First-principles data

Q: What does HSE06 hybrid DFT give for ThW2O8 (thorium(IV) tungstate) (P-3m1)?
A: The theoretical energy gap is 5.91 eV.

Task: estimate the rev-vdW-DF2 result for ZrNa2Br6 (P-31m).
Answer: theoretical energy gap 2.66 eV

Task: estimate the r2SCAN meta-GGA result for CdZr3N (Pm-3m).
Answer: theoretical energy gap 0.00 eV

Task: estimate the HSE06 hybrid DFT result for CdCl2·2H2O (C2/m).
Answer: theoretical energy gap 5.24 eV

Q: What does HSE06 hybrid DFT give for Nb2Ba4O9 (P6_3/m)?
A: The theoretical energy gap is 5.17 eV.

Task: estimate the HSE06 hybrid DFT result for LuNbN2 (P63/mmc).
Answer: theoretical energy gap 0.68 eV

Q: What does r2SCAN+D4 give for WSb2O6 (Fmm2)?
A: The theoretical energy gap is 2.50 eV.
Measurements on WSb2O6 (P-1) find a band gap of 2.38 eV (nanostructure, UV-vis absorption edge of a suspension).

Q: What does HSE06 hybrid DFT give for K2Se3 (dipotassium triselenide) (Immm)?
A: The theoretical energy gap is 1.42 eV.

Task: estimate the r2SCAN meta-GGA result for Ba2SrNbO6H (Cm).
Answer: theoretical energy gap 3.92 eV

Q: What does HSE06 hybrid DFT give for BaPtCl6 (barium hexachloroplatinate(IV)) (R-3m)?
A: The theoretical energy gap is 2.74 eV.

Q: What does HSE06 hybrid DFT give for LiPbLaCl6 (P3)?
A: The theoretical energy gap is 5.01 eV.

Q: What does r2SCAN meta-GGA give for Pt5MgSe (P4/mmm)?
A: The theoretical energy gap is 0.00 eV.

Q: What does r2SCAN meta-GGA give for ScBiF6 (R-3)?
A: The theoretical energy gap is 5.78 eV.

Q: What does HSE06 hybrid DFT give for TlPd2Se3 (P-3m1)?
A: The theoretical energy gap is 0.10 eV.

Task: estimate the HSE06 hybrid DFT result for Ga4GeSiS2 (I-4).
Answer: theoretical energy gap 1.92 eV

Task: estimate the HSE06 hybrid DFT result for HgCu2SiSe4 (I-42m).
Answer: theoretical energy gap 0.93 eV

Task: estimate the DD-r2SCANH with spin-orbit coupling result for BeLiSb (F-43m).
Answer: theoretical energy gap 1.40 eV

Q: What does HSE06 hybrid DFT give for NbSe2Br2 (P-1)?
A: The theoretical energy gap is 1.70 eV.

Q: What does DD-RSH-CAM with spin-orbit coupling give for LiSbTe2 (R-3m)?
A: The theoretical energy gap is 0.82 eV.

Task: estimate the HSE06+D3 result for BiBr3 (C2/m).
Answer: theoretical energy gap 3.43 eV

Q: What does HSE06 hybrid DFT give for Sr6Si2NH (R3)?
A: The theoretical energy gap is 0.00 eV.

Q: What does r2SCAN meta-GGA give for PdFeP6 (C2/m)?
A: The theoretical energy gap is 0.00 eV.

Q: What does an optimally tuned hybrid with spin-orbit coupling give for AcLuS3 (Pnma)?
A: The theoretical energy gap is 1.96 eV.

Task: estimate the HSE06 hybrid DFT result for TiZr2N4 (R-3m).
Answer: theoretical energy gap 0.69 eV

Task: estimate the DD-r2SCANH with spin-orbit coupling result for Al2YSbSe6 (Pm).
Answer: theoretical energy gap 1.91 eV

Q: What does DD-r2SCANH with spin-orbit coupling give for NaZnF3 (sodium trifluorozincate) (R3c)?
A: The theoretical energy gap is 10.15 eV.

Task: estimate the r2SCAN+D4 result for CuScCl4 (P2/c).
Answer: theoretical energy gap 1.74 eV

Q: What does HSE06 hybrid DFT give for Na2ZrB2O6 (R-3)?
A: The theoretical energy gap is 6.31 eV.

Q: What does HSE06 hybrid DFT give for KLuS2 (potassium lutetium sulfide) (R-3m)?
A: The theoretical energy gap is 3.27 eV.
In experiments on KLuS2 (R-3m), the optical gap is 4.03 eV (at room temperature, by photoluminescence excitation, on Eu-doped single-crystalline platelets).

Q: What does r2SCAN meta-GGA give for ScCl3 (scandium trichloride) (Immm)?
A: The theoretical energy gap is 3.36 eV.

Task: estimate the HSE06 hybrid DFT result for BiBa2BrCl6 (Immm).
Answer: theoretical energy gap 3.05 eV

Q: What does an optimally tuned hybrid with spin-orbit coupling give for Sc2AgKO4 (P-3m1)?
A: The theoretical energy gap is 4.95 eV.